## beta-plumbous oxide, -1% uniaxial strain parallel to [010]
r2SCAN+rVV10 results
lattice constant a: 5.927 angstrom
lattice parameter b: 5.447 angstrom
c-axis lattice parameter: 4.735 angstrom
crystallographic density Dx: 9.699 g/cm^3
mean nearest-neighbour distance: 2.233 angstrom
smallest first-neighbour distance of oxygen: 2.233 angstrom
experimental value: PbO (Pbcm): a = 5.893, b = 5.49, c = 4.753 Å (diffraction, on the paper's own axes); unstrained PbO (yellow, orthorhombic (massicot), Pbcm): density = 9.64 g/cm³ (303 K, X-ray)

## NiO2 in I41/amd
MS0 results
density of states within about 0.2 eV of the Fermi energy: 0.397 states/eV per atom